{"formula": "cubic HfSc3N4", "sg": "#221", "xc": "PBE", "lowest optical phonon frequency at Γ (imaginary shown as negative) [cm^-1]": 191.8}
{"formula": "BiFeO3", "sg": "R3c", "xc": "LAK", "remark": "not the ground state; doubtful", "mean atomic volume [Å3/atom]": 13.1, "lab value": "volume = 12.47 Å³/atom (295 K, diffraction)"}
{"formula": "AlB2-type molybdenum diboride", "case": "ε_biax = -1% in the (0001) plane", "xc": "PBE", "electronic DOS in a window of about ±0.2 eV centered on the Fermi energy [states/eV per atom]": 0.481, "average Fermi velocity [10⁵ m/s]": 6.601}
{"formula": "orthorhombic SnPbSeTe", "sg": "#25", "xc": "PBEsol", "mean atomic volume [Å3/atom]": 30.4}
{"formula": "monoclinic ZrPtS4", "sg": "#13", "xc": "PBE+D3(BJ)", "Voigt–Reuss–Hill shear modulus [GPa]": 19.07, "Hill-averaged Young's modulus [GPa]": 49.02, "Voigt-Reuss-Hill Poisson ratio ν_VRH": 0.285}
{"formula": "monoclinic ordered Ga0.75Al0.25N", "sg": "#8", "case": "uniaxial strain ε = -1.2% along [001]", "xc": "PBEsol", "lattice parameter a [Å]": 11.64, "cell parameter along the b axis [Å]": 3.177, "length of lattice vector c [Å]": 5.411, "density ρ [g cm⁻³]": 5.479, "mean nearest-neighbour (NN) spacing [Å]": 1.914, "minimum first-shell coordination distance d_min of N [Å]": 1.890}
{"formula": "Zr2CrN", "sg": "P63/mmc", "xc": "RPBE", "theoretical energy gap [eV]": 0.00}
{"formula": "InAl5P2As4", "sg": "Pmm2", "xc": "SCAN", "remark": "doubtful: it includes the strain energy of another functional's geometry", "E_f [eV/atom]": -0.58}